Simulation summary

r2SCAN+rVV10 run on Ti3NbMn4 in Fmmm finished: formation energy from the elements = -0.10 eV/atom
DFT-LDA run on TeP2O6F2 in P-3, +2% equibiaxial strain in (0001) finished: theoretical min. direct gap = 3.690 eV
DFT (PBEsol) run on CoP2O6 in P-31m, on the lattice of CoAs2O6 finished: bulk modulus B = 97 GPa
SevenNet-0 (machine-learned potential) run on RhV3Ta2 in R-3m (remark: without LO-TO splitting) finished: highest Γ-point phonon frequency = 267 cm-1
optPBE-vdW run on Pt3Co in Cmmm finished: total magnetic moment per atom = 0.70 μB per atom; vs measured: Co0.25Pt0.75 (Pm-3m): saturation moment per atom = 0.7 μB
HSE06 hybrid DFT run on PtNiZr4Ge2Si2 in Cm finished: electronic density of states near the Fermi level (within about 0.2 eV) = 0.358 states/eV per atom
DFT (PBEsol) run on SnMn4Sr2Si3 in Amm2 finished: D_calc = 5.491 g/cc, mean nearest-neighbor separation = 2.539 Å, length of lattice vector a = 5.763 Å, b-axis lattice constant = 5.729 Å, cell parameter along the c axis = 10.96 Å, avg. NN distance at the Sn site (4 neighbors) = 2.575 Å
r2SCAN meta-GGA run on Fe8PtPdCo2 in C2/m finished: electronic density of states near the Fermi level (within about 0.4 eV) = 0.675 states/eV per atom, spin polarization near E_F = -62.67 %, Voigt–Reuss–Hill shear modulus = 57.81 GPa, Young's modulus (Voigt–Reuss–Hill average) = 156.8 GPa, max. atomic spin moment m_s = 2.958 Bohr magnetons, ν (Hill average) = 0.357
SCAN run on GaLiRu4Ge2 in P4/mmm (remark: doubtful: it includes the strain energy of another functional's geometry) finished: formation energy from the elements = -0.24 eV/atom
HISS run on MoWNbTa in F-43m finished: theoretical bandgap = 0.00 eV
MS-B86bl run on Ti6RuTeSe in P-62c (remark: doubtful: it includes the strain energy of another functional's geometry) finished: formation energy from the elements = -0.55 eV/atom
r2SCAN+SOC run on Au3NaGeTe4 in P-43m finished: theoretical bandgap = 0.00 eV
r2SCAN+D4 run on C2H5Cl in P2_1/c, 2 GPa finished: volume = 8.9 Å^3/atom; vs measured: C2H5Cl (P21/c) at ambient pressure: volume = 10.85 Å³/atom (100 K, diffraction)
r2SCAN meta-GGA run on SnHgLi2S2Se2 in Fmm2 finished: effective mass of electrons = 0.19 m0
optB86b-vdW run on CuYS2 in P3m1 (remark: doubtful: it includes the strain energy of another functional's geometry) finished: formation energy from the elements = -1.54 eV/atom
HSE06 hybrid DFT run on SrTiV2O8 in C2/m finished: shortest interatomic distance involving V = 1.635 Å
r2SCAN meta-GGA run on NbLa3O7 in Cmcm, [010] axis strained uniaxially by +1.6% finished: volume = 15.1 Å^3/atom; vs measured: unstrained NbLa3O7 (Cmcm): volume = 15.01 Å³/atom (diffraction)
r2SCAN meta-GGA run on HfSn4S4Se6 in P3m1, fixed Sn4GeS4Se6 cell finished: effective mass of electrons = 0.44 m0
r2SCAN+rVV10 run on C4H12F4O2Te2Pb2 in P-1, 4.5 GPa finished: length of lattice vector a = 5.671 Å, b-axis lattice constant = 6.957 Å, cell parameter along the c axis = 7.466 Å, D_calc = 5.298 g/cc, mean nearest-neighbor separation = 1.452 Å, average distance from the Te site to the atoms in its nearest-neighbour shell = 1.888 Å
SevenNet-l3i5 (machine-learned potential) run on Ga4PdRu3 in R-3m finished: bulk modulus B = 177 GPa
HSE06 hybrid DFT run on C11b AlCr2 finished: electronic density of states near the Fermi level (within about 0.2 eV) = 0.456 states/eV per atom, ⟨v_F⟩ = 5.013 10⁵ m/s
HSE06 hybrid DFT run on Ga4CaO7 in C2/c, [100] axis strained uniaxially by +2.4% finished: theoretical bandgap = 4.46 eV
r2SCAN meta-GGA run on NbLiTe2 in P6_3/mmc finished: elastic Debye temperature θ_D = 272.8 K
r2SCAN meta-GGA run on Y2AsBi in P4/mmm finished: D_calc = 6.795 g/cc, mean nearest-neighbor separation = 3.043 Å, length of lattice vector a = 4.304 Å, cell parameter along the c axis = 6.091 Å, avg. NN distance at the Bi site (6 neighbors) = 3.044 Å